Simulation summary

Compound & Space group & System & Functional & Result & experiment \\
\hline
Ta2AsP & Imm2 & - & PBEsol & a 3.350 angstrom; unit-cell edge length b 3.391 angstrom; c-axis length 11.45 angstrom; density 11.94 g/cm^3; average nearest-neighbor distance 2.537 angstrom; minimum atomic pair distance r$_{min}$ 2.508 angstrom & - \\
Cd$_{2}$AsI & R3m & - & PBEsol & a 4.480 angstrom; c-axis length 22.55 angstrom & - \\
In3GaSe3S & P3m1 & I substituting for Se (site 1 of 3), 1 in 12 & PBE+D3(BJ) & a 3.944 angstrom; c-axis length 16.60 angstrom; mean dopant–neighbour distance over the 3 closest atoms 2.961 angstrom; ΔV$_{atom}$/V$_{atom}$ 1.437 % & - \\
stishovite (SiO2) & P42/mnm & under +1% of biaxial strain in the (001) plane & PBE & a 4.276 angstrom; c-axis length 2.678 angstrom & unstrained SiO2 (stishovite, P42/mnm): a = 4.179, c = 2.665 Å (298 K, X-ray diffraction) \\
K₃GaO₃ & No. 12 & Rb replacing K (6-fold site), 1 of 12 replaced & PBEsol & a 7.140 angstrom; unit-cell edge length b 11.01 angstrom; c-axis length 6.453 angstrom; mean dopant–neighbour distance over the 6 closest atoms 2.829 angstrom; ΔV$_{atom}$/V$_{atom}$ 1.076 % & - \\
Mn-Fe-Pt-Ni compound MnFePtNi$_{5}$ & Immm & $\mathrm{Cu_{Pt}}$ defect, substituted fraction x = 1/4 & PBEsol & a 5.050 angstrom; unit-cell edge length b 5.052 angstrom; c-axis length 7.083 angstrom; mean dopant–neighbour distance over the 12 closest atoms 2.484 angstrom; ΔV$_{atom}$/V$_{atom}$ -1.270 % & - \\
YNiAl & P-62m & - & PBE & a 6.961 angstrom; c-axis length 3.918 angstrom; density 5.289 g/cm^3; average nearest-neighbor distance 2.696 angstrom; minimum atomic pair distance r$_{min}$ 2.551 angstrom & a = 7.045, c = 3.845 Å (hexagonal ZrNiAl type, 300 K, powder XRD) \\
C1b NiMnSb & - & $\mathrm{Ge_{Sb}}$ defect, Ge doping level: 25% & PBEsol & a 5.740 angstrom; mean dopant–neighbour distance over the 4 closest atoms 2.424 angstrom; ΔV$_{atom}$/V$_{atom}$ -4.048 % & - \\